Within r²SCAN, triclinic CoTi7(CO3)16 (P-1) (remark: the magnetic order is undecided) is found to have a magnetic moment of 0.1 Bohr magnetons per atom.
Ho6CoTe2 (Amm2) was studied in r²SCAN (remark: 4f moments left out), where its magnetic moment equals 0.0 Bohr magnetons per atom.
Within GGA-PBEsol, rhombohedral Sc5N4 (R-3m) is found to have a magnetic moment of 0.0 Bohr magnetons per atom.
Within r²SCAN, tetragonal VNi2Pt (P4/mmm) (remark: the magnetic order is undecided) is found to have a magnetic moment of 0.0 Bohr magnetons per atom.
Within r²SCAN+rVV10, triclinic MoZn16Sn15Sb16As16 (P1) (remark: the magnetic order is undecided) is found to have a magnetic moment of 0.0 Bohr magnetons per atom.
orthorhombic LiI·H2O (Pmma) was studied in r²SCAN+rVV10, where its magnetic moment equals 0.0 Bohr magnetons per atom.
Within r²SCAN+U, monoclinic Ag2NiGeO4 (P2/m) is found to have a magnetic moment of 0.0 Bohr magnetons per atom.
Within r²SCAN, tetragonal MgCdZn2Te4 (I-4) is found to have a magnetic moment of 0.0 Bohr magnetons per atom.
Within r²SCAN, TbMgCo4 (F-43m) (remark: 4f moments left out) is found to have a magnetic moment of 0.9 Bohr magnetons per atom. When TbMgCo4 (F-43m) is measured, the saturation moment per atom is 0.4667 μB (powder, 10 K, saturation magnetization).
Within r²SCAN, tetragonal TaRh2Pd (I4/mmm) is found to have a magnetic moment of 0.0 Bohr magnetons per atom.
Within r²SCAN, rhombohedral Mn3Co4Ga (R-3m) is found to have a magnetic moment of 0.0 Bohr magnetons per atom.
AlB2-type chromium diboride (P6/mmm) was studied in GGA-PBEsol, where its magnetic moment equals 0.0 Bohr magnetons per atom.
Within r²SCAN, triclinic Ag16Hg7RhGe8S32 (P1) is found to have a magnetic moment of 0.0 Bohr magnetons per atom.
triclinic AgCuCdSiTeSe3 (P1) was studied in r²SCAN+rVV10, where its magnetic moment equals 0.0 Bohr magnetons per atom.
Within r²SCAN+rVV10, RbGe3As3 (Pnma) is found to have a magnetic moment of 0.0 Bohr magnetons per atom.
Within HSE, tetragonal Ca4Sb2S (I-42d) is found to have a magnetic moment of 0.0 Bohr magnetons per atom.
monoclinic CsHgBr3 (C2/c) was studied in r²SCAN+rVV10, where its magnetic moment equals 0.0 Bohr magnetons per atom.
orthorhombic Na2MgSnTe4 (I222) was studied in r²SCAN+rVV10, where its magnetic moment equals 0.0 Bohr magnetons per atom.
Within r²SCAN, Pd6Al5 (Immm) is found to have a magnetic moment of 0.0 Bohr magnetons per atom.
Within r²SCAN+rVV10, rutile hafnium dioxide is found to have a magnetic moment of 0.0 Bohr magnetons per atom.
Within r²SCANh, SrCa7Ta12O38 (R3) is found to have a magnetic moment of 0.0 Bohr magnetons per atom.
Within r²SCAN, monoclinic Mg2NiNb2O8 (C2/c) (remark: the magnetic order is undecided) is found to have a magnetic moment of 0.2 Bohr magnetons per atom.
Within r²SCANh, Ba2Fe2OS2F2 (I4/mmm) is found to have a magnetic moment of 0.0 Bohr magnetons per atom.
Within r²SCAN+rVV10, tetragonal Mg2SeS (P-4m2) is found to have a magnetic moment of 0.0 Bohr magnetons per atom.
Within HSEsol, cubic CaMg24Zn7Te32 (P-43m) is found to have a magnetic moment of 0.0 Bohr magnetons per atom.
rhombohedral Cu3InO6 (R-3) was studied in r²SCAN, where its magnetic moment equals 0.0 Bohr magnetons per atom.
Within r²SCAN, LiBaP (P63/mmc) is found to have a magnetic moment of 0.0 Bohr magnetons per atom.
tetragonal SrRu2B2 (I4/mmm) was studied in r²SCAN, where its magnetic moment equals 0.0 Bohr magnetons per atom.
Within r²SCAN+rVV10, orthorhombic Nd3NSe3 (Pnma) (remark: 4f moments left out) is found to have a magnetic moment of 0.0 Bohr magnetons per atom.
tetragonal SrLa5Se8 (I-4) was studied in r²SCAN+rVV10, where its magnetic moment equals 0.0 Bohr magnetons per atom.
Within r²SCAN, trigonal LiMgPd2Al2 (P-3m1) is found to have a magnetic moment of 0.0 Bohr magnetons per atom.
Within r²SCAN, tetragonal Ta3Si2 (P4/mbm) is found to have a magnetic moment of 0.0 Bohr magnetons per atom.